Computed values

Within DFT (PBEsol), α-PbO2-type GeO2 (No. 60) (under +5.4% shear between [001] and [010]) is found to have a lowest optical phonon at the zone centre (negative if imaginary) of 173.7 cm⁻¹.
cubic HgTe (No. 216) was studied in HISS, where its volume equals 34.5 Å³ per atom. Measurements on it find a volume of 33.70 Å³/atom (diffraction).
Ba3Ca3Bi2SbH3 (R32) was studied in DFT (LDA), where its longitudinal speed of sound in a polycrystal equals 3.379 km/s, its transverse speed of sound in a polycrystal equals 1.811 km/s and its elastic Debye temperature equals 200.5 K.
Within DFT (r2SCAN), BaMgAg2Si (I-4m2) is found to have a volume of 23.8 Å³ per atom.
SnO2 (P21) was studied in hybrid DFT (HSE06) (remark: doubtful: this method may have relaxed the cell to another structure than the given one), where its calculated smallest direct gap equals 4.029 eV. Measurements on SnO2 (P42/mnm) find a band gap of 3.6 eV (0 K).
Within PET-OMAD-S (machine-learned potential), MgCdHgS3 (Cm) is found to have a volume of 24.1 Å³ per atom.
Within GFN1-xTB (tight binding), Mo3TiS2Se6 (No. 156) (remark: doubtful: it relaxed to a cell whose proportions differ from the given one's by over 8%) is found to have a volume of 19.4 Å³ per atom.
GaMnInF6 (No. 149) ((0001) biaxial strain, ε = -3%) was studied in PET-OMat-S (machine-learned potential), where its lowest optical phonon at the zone centre (negative if imaginary) equals 54.10 cm⁻¹.
Within DFT (PBEsol), ordered Al0.2Ga0.8N (No. 87) is found to have a formation energy of -0.39 eV per atom.
Within SevenNet-l3i5 (machine-learned potential), CuAlSnS4 (I-4) is found to have a lowest optical phonon at the zone centre (negative if imaginary) of 79.74 cm⁻¹.
ZnNi3C (No. 221) ((001) biaxial strain, ε = +1.6%) was studied in DFT (PBEsol), where its volume equals 10.5 Å³ per atom.
Within hybrid DFT (HSE06), Pt4LaCa (No. 71) is found to have a formation energy of -0.97 eV per atom.
Rb2BeO2 (I4/mmm) (on the lattice of K2BeO2) was studied in hybrid DFT (HSE06), where its calculated band gap equals 4.45 eV.
CuAg3In (Cm) was studied in r2SCAN+D4, where its formation energy equals 0.02 eV per atom.
CaCuO2 (P4/mmm) (+0.75% uniaxial strain along [110]) was studied in DFT (r2SCAN), where its lowest optical phonon at the zone centre (negative if imaginary) equals 142.8 cm⁻¹.
Within DD-RSH-CAM, α-BeO is found to have a calculated smallest direct gap of 11.93 eV. In experiments on it, the band gap is 10.59 eV (ground-state structure, not zinc-blende).